Simulation summary

Nb3Au (Pm-3n), +4.5% uniaxial strain along [110] by GGA-PBEsol → density of states N(E) averaged over approximately EF ± 0.2 eV 1.375 states/eV per atom, strain energy 15.24 meV per atom, axial stress under uniaxial loading (tensile positive) 6.902 GPa
W3MoSe4Te4 (Pmm2), -3% uniaxial strain along [001] by PBE+D3(BJ) (remark: doubtful) → mh* (harmonic average over directions) 0.579 m_e
Na2AgSn (P63/mmc), cell parameters taken from Na2MgSn by GGA-PBE → density of states N(E) averaged over approximately EF ± 0.2 eV 0.662 states/eV per atom
HfZr (P-3m1) by GGA-PBEsol → atomic volume 22.1 Å^3/atom
Na6O2ClBr (P4/mmm) by HSE06@PBE → theoretical min. direct gap 3.449 eV
Cu2O (Pn-3m) by MACE-MPA-0 (machine-learned potential) → atomic volume 13.2 Å^3/atom; vs measured: volume = 12.97 Å³/atom (diffraction)
La3Mo2N3O4 (Immm) by r²SCAN → theoretical band gap 0.00 eV
TaNbRu2 (P4mm), P = 8 GPa by GGA-PBEsol → atomic volume 15.1 Å^3/atom
TaNbN2 (P-62m) by SevenNet-0 (machine-learned potential) → atomic volume 11.0 Å^3/atom
nickel chloride, 2D sheet, cell parameters taken from ZnCl2 by HSE → theoretical band gap 4.23 eV
MoFe2Al (Fm-3m) by r²SCAN (remark: not the ground state; doubtful: the cell isn't fully relaxed) → density of states N(E) averaged over approximately EF ± 0.2 eV 1.080 states/eV per atom, mean Fermi speed 2.475 10⁵ m/s, spin polarisation near the Fermi level -19.59 %, elastic stiffness constant C11 -16.44 GPa, elastic stiffness constant C12 -42.48 GPa, elastic stiffness constant C44 127.6 GPa
W3MoGeSi7 (Cm) by PET-MAD-S 1.6 (machine-learned potential) → lowest zone-centre optic mode frequency (negative when imaginary) 106.6 cm^-1